Computed values

Q: What does r²SCAN give for Ni5AgCo2 (P2, No. 3) ((001) biaxial strain, ε = +0.75%)?
A: The density of states within about 0.2 eV of the Fermi level is 0.960 states/eV per atom, the spin polarisation near the Fermi level is -71.43 %, the largest spin moment on one atom is 2.014 μB, the energy relative to the unstrained cell is 1.399 meV/atom and the mean in-plane stress, positive in tension is 2.837 GPa.

Q: What does EV93 give for Mg4Te2I3Br (Cm, No. 8) (remark: doubtful)?
A: The mean electron mass is 0.36 electron masses.

Q: What does PET-OMat-S (machine-learned potential) give for MgAg4Sn (F-43m)?
A: The longitudinal speed of sound in a polycrystal is 3.588 km/s, the transverse speed of sound in a polycrystal is 1.718 km/s and the elastic Debye temperature is 211.2 K.

Q: What does HSE06 give for M-type TaLuO4 ((001) biaxial strain, ε = +1%)?
A: The calculated smallest direct gap is 5.901 eV, the hole mass (harmonic mean over directions) is 1.755 m_e, the energy relative to the unstrained cell is 1.828 meV/atom and the mean in-plane stress, positive in tension is 2.533 GPa.

Task: estimate the PET-MAD-S 1.6 (machine-learned potential) result for Ag2KAsCl6 (R-3, No. 148).
Answer: shear modulus (Hill average) 6.75 GPa, Young's modulus (Hill average) 17.82 GPa, Poisson's ratio (Hill average) 0.321, longitudinal speed of sound in a polycrystal 2.857 km/s, transverse speed of sound in a polycrystal 1.468 km/s and elastic Debye temperature 159.8 K

Task: estimate the HSEsol result for Li2TlCsBr4 (I-42m, No. 121).
Answer: calculated band gap 4.5 eV

Task: estimate the LDA result for BaYMn4P4 (P4/mmm) (at 3 GPa).
Answer: net moment 0.7 μB per atom

Task: estimate the rev-vdW-DF2 result for AsOF (P21).
Answer: mean electron mass 1.21 electron masses

Task: estimate the r2SCAN+D3(BJ) result for C7H7NO3S (P-1, No. 2) (P = 2 GPa).
Answer: volume 9 Å³ per atom
In experiments on C7H7NO3S (P-1) at ambient pressure, the volume is 10.10 Å³/atom (120 K, diffraction).

Task: estimate the PBEsol result for ZnSnPb5Se7 (R3m, No. 160).
Answer: volume 27 Å³ per atom

Q: What does PBEsol give for LaIr2GeSi (I4mm)?
A: The volume is 18 Å³ per atom.

Q: What does LDA give for Al2Ir2FeMnTi2 (P-4m2, No. 115)?
A: The energy of formation is -0.8 eV per atom.

Task: estimate the r²SCAN result for MoSc3N4 (P2/c, No. 13).
Answer: density of states within about 0.4 eV of the Fermi level 0.186 states/eV per atom

Task: estimate the rev-vdW-DF2 result for HfS2Br2 (C2/m) (+4.5% biaxial strain in the (001) plane, other dimensions held).
Answer: calculated smallest direct gap 1.587 eV

Q: What does LDA give for Ga2La (P6/mmm, No. 191) (+2% axial strain in the [1-100] direction)?
A: The volume is 23 Å³ per atom.
As measured, unstrained Ga2La (P6/mmm) has a volume of 23.72 Å³/atom (293 K, diffraction).

Q: What does PET-OMat-S (machine-learned potential) give for InCu2TlCl6 (R-3, No. 148) (remark: without LO-TO splitting)?
A: The top optical phonon is 267 cm⁻¹.

Task: estimate the HSE06 result for Sn2In3Ag3Cu4 (R3m, No. 160) (remark: doubtful: it includes the strain energy of another functional's geometry).
Answer: energy of formation 0.1 eV per atom

Task: estimate the r²SCAN result for wilkmanite (Ni3Se4) (C2/m).
Answer: mean distance from the Ni site to its first shell of neighbours 2.495 Å

Task: estimate the r²SCAN result for BiSnAu2In (C2/m, No. 12).
Answer: density of states within about 0.2 eV of the Fermi level 0.383 states/eV per atom

Task: estimate the r²SCAN result for SnIn4Ni3 (P4mm, No. 99) (+1.5% axial strain in the [110] direction).
Answer: lattice constant a 3.142 Å, lattice constant c 14.77 Å, density 8.591 g/cm³, mean distance to the nearest neighbour 2.754 Å, shortest distance from Sn to its first shell of neighbours 2.717 Å and longest distance from Sn to its first shell of neighbours 2.745 Å

Q: What does BEEF-vdW give for MgBa5Te5S (Cm, No. 8) (remark: doubtful: it includes the strain energy of another functional's geometry)?
A: The energy of formation is -1.7 eV per atom.

Q: What does HSE06 give for Pb2HgMgP4 (I-4, No. 82) (same cell size and shape as MgHgSn2P4)?
A: The calculated smallest direct gap is 0.581 eV.

Task: estimate the PET-MAD-S 1.6 (machine-learned potential) result for Sr2Zn4GeSi3 (P-4m2) (+2% biaxial strain in the (001) plane).
Answer: volume 20 Å³ per atom

Q: What does r²SCAN give for TiS (P63/mmc)?
A: The energy of formation is -1.6 eV per atom.
Experiment gives it a formation enthalpy of -65 kcal/mol (298 K).